NaZnHP2O7 (P-1): theory against experiment

Volume: calculated: MACE-MPA-0 (machine-learned potential) 11.36 Å³/atom; r²SCAN 10.74 Å³/atom; GGA-PBE 11.32 Å³/atom; SevenNet-l3i5 (machine-learned potential) 11.31 Å³/atom | expt.: 10.75 Å³/atom (diffraction)